DFT results

DFT-r2SCAN run on AgPdZn₃ (#15) finished: ΔH_f = -0.2 eV per atom
mBEEF run on MnP-type platinum monosilicide, +1.5% biaxial strain in the (100) plane finished: DOS within ~0.2 eV of E_F = 0.227 states/eV per atom, strain energy = 6.604 meV atom⁻¹, average of the two in-plane principal stresses (tension taken as positive) = 4.691 GPa
SG4 run on tetragonal scheelite bismuth vanadium tetraoxide finished: volume = 13 Å³/atom; vs observed: BiVO4 (Pbcn): volume 13.51 Å³/atom (diffraction)
vdW-DF run on Sr3MgO (Pm-3m) finished: computed energy gap = 0.0 eV
rev-vdW-DF2 run on CdHgSTe (R3m) finished: ΔH_f = -0.4 eV per atom
DFT-PBEsol run on LiO₈ (#8) finished: DOS within ~0.2 eV of E_F = 0.282 states/eV per atom
rev-vdW-DF2 run on AsSeCl (P63mc) finished: elastic tensor component C13 = 12.40 GPa, elastic tensor component C33 = 32.71 GPa, elastic tensor component C44 = 10.30 GPa, polycrystalline Poisson's ratio ν (Hill average) = 0.255
DFT-HSE06 run on Nb2WMo (C2/m) finished: volume = 17 Å³/atom